{"compound": "monoclinic LiNb2S4", "space_group": "C2/m, No. 12", "method": "r2SCAN+rVV10", "bulk modulus [GPa]": 58}
{"compound": "Cs2GeAs2", "space_group": "Ibam", "method": "DFT (r2SCAN)", "bulk modulus [GPa]": 17}
{"compound": "tetragonal TlAgZn2Se4", "space_group": "I-42m, No. 121", "method": "DFT (r2SCAN)", "bulk modulus [GPa]": 55}
{"compound": "tetragonal BaLa4Dy4Ru6", "space_group": "P4/mmm, No. 123", "method": "DFT (r2SCAN)", "bulk modulus [GPa]": 31}
{"compound": "tetragonal PtZn15Sn8Si8P32", "space_group": "P-4, No. 81", "method": "DFT (r2SCAN)", "bulk modulus [GPa]": 83}
{"compound": "monoclinic CsMoReO7", "space_group": "Cc, No. 9", "method": "r2SCAN+U+rVV10", "bulk modulus [GPa]": 31}
{"compound": "B20 FeGe", "space_group": "P213", "method": "DFT (r2SCAN)", "bulk modulus [GPa]": 106, "experiment": "bulk modulus 147 GPa (cubic B20, 82 K, high-pressure synchrotron powder diffraction)"}
{"compound": "YGe2", "space_group": "Cmcm", "method": "DFT (r2SCAN)", "bulk modulus [GPa]": 79}